First-principles data

formula  symmetry  case  observed  theory  calculated band gap Eg [eV]
BiSbTe  C2/m, no. 12  under 1 GPa pressure  -  PBEsol+D3(BJ)  0.00
BCu2GaS4  I-4, no. 82  ε = +4.5% along [100], all other strain components zero  -  LC-ωPBE  7.81
GaInS6Sb2  R3, no. 146  -  -  hybrid DFT (HSE06)  1.46
HfInPtRh  F-43m, no. 216  -  -  hybrid DFT (HSE06)  0.00
As3In4N  Amm2, no. 38  -2.25% (001) biaxial strain  -  HSEsol  0.00
tetragonal silver indium selenide  -  -1.5% strain applied along the [110] axis  unstrained AgInSe2 (I-42d): band gap = 1.2 eV  DFT (r2SCAN)  0.41
BGaP2  P-4m2, no. 115  under 4 GPa pressure  -  evGW0@r2SCAN  1.33
MgHg2Zn3S6  P3m1  -  -  r2SCANh  1.84
AlGa3P2Sb2  C2  -3% biaxial strain in the (100) plane, other dimensions held  -  DFT (LDA)  1.00
P3Sc4Se  I4/mmm, no. 139  -  -  LAK  0.00
N2SrTi  I-42d, no. 122  -  N2SrTi (P4/nmm): band gap = 1.63 eV (polycrystal, optical absorption edge)  DFT (r2SCAN)  2.90
SSeW  P-6m2, no. 187  strained +3.6% in shear between [1-100] and [0001]  SSeW (P3m1): optical gap = 1.9 eV (film, 1 layer, 0 K, photoluminescence)  HSE06+D3  1.29
Y2CuZnAs2O2  P-4m2  -  -  r2SCAN+rVV10  0.00
Nb2Te6Zr  P-31m, no. 162  -  -  r2SCAN+rVV10  0.00
Ga2Al5N7  R3m  -  -  hybrid DFT (HSE06)  3.96
Mo3Ta5  Cmmm, no. 65  -  -  DFT (r2SCAN)  0.00
delafossite silver aluminate  R-3m, no. 166  +0.8% (10-10) biaxial strain  unstrained AgAlO2 (3-layer polytype, R-3m): band gap = 3.2 eV (powder, diffuse reflectance)  r2SCAN+D4  1.79
ZnTe (zinc telluride)  R3m, no. 160  -  ZnTe (phase not stated): band gap = 2.26 eV (300 K, direct; zincblende and wurtzite not distinguished)  r2SCAN0  3.25
Cs2MgPbSe4  I-42m, no. 121  -  -  LDA+SOC  0.91
Hf3N4Zr  Cmmm, no. 65  -  -  r2SCAN+rVV10  0.00
LaMoN3  Pmc2_1, no. 26  -1.6% strain applied along the [010] axis  -  hybrid DFT (HSE06)  1.38
AlNa3P2  Ibam, no. 72  -  -  hybrid DFT (HSE06)  2.19
Cs4AgAuPAs  Cm  -  -  hybrid DFT (HSE06)  1.47
Ge2Si  Imma  -  -  r2SCAN-L  0.69
Bi2SnTe4  R-3m, no. 166  -  -  DFT (LDA)  0.41
Rh3Pt  I4/mmm  -  -  hybrid DFT (HSE06)  0.00
Mg2O4SnZn  Pmm2, no. 25  -  -  QSGW  2.71
AsIn5PSb3  Imm2, no. 44  -  -  DFT (LDA)  0.00
Bi4Al3GaO12  P-1  on the lattice of Y4Al3GaO12  -  B3LYP  4.27
CaInMg  P4/nmm, no. 129  under 1 GPa pressure  -  DFT (r2SCAN)  0.00
BaPtSb2  P2/m, no. 10  at the lattice parameters of BaPtAs2  -  hybrid DFT (HSE06)  0.00
PbRh2SiY2  Imma, no. 74  -  -  DFT (r2SCAN)  0.00